PBE+D3(BJ) run on ZrTiS2Se2 [Pm] finished: V/N = 21.1 A^3/atom
MACE-MPA-0 (machine-learned potential) run on B2 CaCd finished: V/N = 28.6 A^3/atom
rigid-ion Morse (force field) run on MgZnSnGeO6 [R3] finished: V/N = 10.6 A^3/atom
PBE+D3(BJ) run on HfSSe [P2/m], +0.75% biaxial strain in the (100) plane finished: V/N = 23.2 A^3/atom
PET-OMAD-S (machine-learned potential) run on Ti5Nb [Pmm2], -3% isotropic strain within the (001) plane finished: V/N = 16.1 A^3/atom
LDA run on InScZnO4 [R3m] finished: V/N = 12.3 A^3/atom
MACE-MPA-0 (machine-learned potential) run on Tl2InI3 [Cmmm] finished: V/N = 39.4 A^3/atom
PET-OMat-S (machine-learned potential) run on GeSiO4 [Ima2] finished: V/N = 20.9 A^3/atom
RPBE run on RhRu2Al3 [P-3m1] finished: V/N = 13.7 A^3/atom
MACE-MPA-0+D3(BJ) (machine-learned potential) run on BiSb3Te6 [Cm] finished: V/N = 32.2 A^3/atom
CHGNet 0.3.0 (machine-learned potential) run on paraelectric LiTaO3 finished: V/N = 11.0 A^3/atom [experimental value: LiTaO3 (R3c): volume 10.56 Å³/atom (diffraction)]
PET-OMat-S+D3(BJ) (machine-learned potential) run on Hf3ZrS7Se [Cm], +2.4% uniaxial strain along [010] finished: V/N = 22.3 A^3/atom
GGA-PBE run on YMoFe11 [Imm2] finished: V/N = 12.9 A^3/atom
revPBE+D3(BJ) run on SnSiO4 [P2], at 3 GPa finished: V/N = 12.5 A^3/atom
PET-OMat-S (machine-learned potential) run on CoPtSi2 [P21] finished: V/N = 12.8 A^3/atom
GGA-PBEsol run on K2Si4O9 [P-1], uniaxial [100] strain of -1.6% finished: V/N = 15.8 A^3/atom [experimental value: unstrained K2Si4O9 (P63/m): volume 12.00 Å³/atom (diffraction)]